* Rb₂MgSiS₄ (space group F222): r²SCAN+rVV10 average volume per atom 28.0 Å³/atom
* GdLuAl6 (space group Fm-3m): r2SCAN average volume per atom 18.6 Å³/atom
* Na₂SnB₃ (space group R3̄m): r2SCAN average volume per atom 17.2 Å³/atom
* Sr₂ScTaO₆ (space group I4/m): r2SCAN average volume per atom 13.1 Å³/atom
* LuRh3In2 (space group P6/mmm): r2SCAN average volume per atom 19.1 Å³/atom
* Na₄FeOF₄ (space group I4/mmm): r2SCAN average volume per atom 11.4 Å³/atom
* Ni₄GeSi (space group Pmc2₁): r2SCAN average volume per atom 11.1 Å³/atom
* AgSnSbTe3 (space group Imm2): r²SCAN+rVV10 average volume per atom 29.0 Å³/atom
* ZnSiN2 (space group I-42d): r²SCANh average volume per atom 10.2 Å³/atom
* InGaSe2 (space group R3m): r²SCAN+rVV10 average volume per atom 26.9 Å³/atom
* Cs2NiO4 (space group Pnma): r²SCAN+U average volume per atom 20.7 Å³/atom
* Li₂TeO₄ (space group Cmmm): r²SCAN+rVV10 average volume per atom 11.0 Å³/atom; vs expt.: Li2TeO4 (P4122): volume = 10.82 Å³/atom (diffraction)